First-principles data

Compound	Space group	System	measured	Functional	Remark	Atomic volume [Å^3/atom]
PbFeGe	Ima2	-	-	GGA-PBEsol	-	17.4
SrGeP2O8	C2/m	-2.4% (001) biaxial strain	unstrained SrGeP2O8 (C2/c): volume = 12.17 Å³/atom (293 K, diffraction)	GGA-PBEsol	-	11.8
XeF2	I4/mmm	-0.75% uniaxial strain along [001]	-	PET-MAD-S 1.6+D3(BJ) (machine-learned potential)	-	20.3
Al2SSe2	I41md	[110] axis strained uniaxially by -1.2%	-	SevenNet-0 (machine-learned potential)	-	27.8
GaAg3Sr	I4mm	-	-	MACE-MPA-0 (machine-learned potential)	doubtful: it relaxed to a cell whose proportions differ from the given one's by over 8%	23.6
Ru4K2As3P	Amm2	-	-	N12	-	20.8
CdTa4C3	P63/mmc	-	-	PET-OMAD-S (machine-learned potential)	-	13.1
Ni2RuTiSi5	P3m1	-	-	GGA-PBEsol	-	14.0
pseudobrookite-type magnesium dititanate	-	+0.8% (010) biaxial strain	unstrained MgTi2O5 (Cmcm): volume = 11.37 Å³/atom (diffraction)	GGA-PBEsol	-	11.4
Ga4PdCo2Ir	C2	-	-	GGA-PBEsol	-	12.9
Al2Pd5Y	I4/mmm	at 15 GPa	-	BEEF-vdW	-	14.9
chlorotrifluoromethane (CClF3)	Cmc21	at 6 GPa	-	rVV10	-	12.1